Measurements on Ag2TeO3 (P21/c) find a volume of 15.13 Å³/atom (diffraction). At the PBEsol level, Ag₂TeO₃ (P2₁/c, #14) (compare: mixture) shows a PBEsol equilibrium volume of 14.67 Å³ per atom and a PBEsol formation enthalpy ΔHf at 0 K of -0.541 eV per atom.
According to PBEsol, Pt₂TiSc (Fm3̄m, #225) (compare: mixture) has a PBEsol equilibrium volume of 16.36 Å³ per atom and a PBEsol formation enthalpy ΔHf at 0 K of -0.959 eV per atom.